Fr2BaPbF6 (space group R3) by PET-MAD-S 1.6 (machine-learned potential) => cell volume per atom 24.2 A^3/atom
ordered BaS<sub>0.5</sub>Se<sub>0.5</sub> (space group R-3m) by HSE06 => cell volume per atom 34.6 A^3/atom
magnesium sesquicarbide (space group C2/m) by HISS => cell volume per atom 10.7 A^3/atom
La438 (space group I4/mmm) by r2SCAN => cell volume per atom 13.6 A^3/atom [experiment: volume 13.72 Å³/atom (diffraction)]
Ga3Al2N4P (space group Cm), -2% biaxial strain in the (010) plane by PET-OMat-S (machine-learned potential) => cell volume per atom 12.4 A^3/atom
TaZr<sub>2</sub>Te<sub>6</sub> (space group P-3m1) by r2SCAN+rVV10 => cell volume per atom 29.5 A^3/atom
SiC (space group Imm2), +1.5% biaxial strain in the (010) plane by Tersoff (force field) (remark: doubtful: it relaxed to a cell whose proportions differ from the given one's by over 8%) => cell volume per atom 10.5 A^3/atom [experiment: unstrained SiC (24-layer polytype, R3m): volume 10.37 Å³/atom (diffraction)]
LaRhAsF (space group P4/nmm) by PET-MAD-S 1.6 (machine-learned potential) => cell volume per atom 17.7 A^3/atom